Calculated properties

formula  symmetry  experiment  functional  remark  total magnetic moment per atom [μB per atom]
BaSm$_{2}$O$_{4}$  No. 62  -  r2SCANh  4f moments left out  0.00
Ti2NbBi  P4/mmm  -  r²SCAN  -  0.00
MgFeC$_{2}$  No. 38  -  GGA-PBEsol  the magnetic order is undecided  0.00
LaPN2  C2/c  -  r²SCAN  -  0.00
fcc La  Fm-3m  -  r²SCAN  -  0.00
Ba$_{3}$Sc$_{2}$O$_{6}$  No. 139  -  HSE  -  0.00
HgSbAs  No. 156  -  optB86b-vdW  -  0.00
InGaBi$_{2}$  No. 122  -  r2SCAN+rVV10  -  0.00
Cu$_{2}$HgSiTe$_{2}$Se$_{2}$  No. 42  -  r²SCAN  -  0.00
Ba$_{2}$CuGeSi$_{2}$  No. 25  -  r2SCAN+rVV10  -  0.00
Ra$_{2}$Sc$_{2}$O$_{5}$  No. 55  -  r²SCAN  -  0.00
BT2  No. 5  -  HSE  -  0.00
MgHgCd2Se4  I-42m  -  r²SCAN  -  0.00
manganese selenogallate  No. 82  -  r²SCAN  -  0.00
indium orthophosphate  No. 62  -  HSE  -  0.00
InSbS3  Pnma  -  HSE06+D3  -  0.00
Mg$_{2}$VO$_{3}$  No. 164  -  r2SCAN+U  -  0.00
Mn$_{3}$GeC  No. 221  -  r²SCAN  -  0.60
Ca$_{4}$Rh$_{5}$P$_{5}$  No. 63  -  r2SCAN+rVV10  -  0.00
Ti$_{3}$GaC$_{2}$ MAX phase  -  -  r²SCAN  -  0.00
CrNiAs  No. 189  saturation moment per atom = 0.3713 μB (powder, 4.2 K, SQUID magnetometry)  r²SCAN  -  1.05
Be2SnGeP4  I-4  -  r²SCAN  -  0.00
tetragonal PbVO$_{3}$  -  -  r2SCAN+U  -  0.00
dipotassium tritelluride  No. 62  -  r2SCAN+rVV10  -  0.00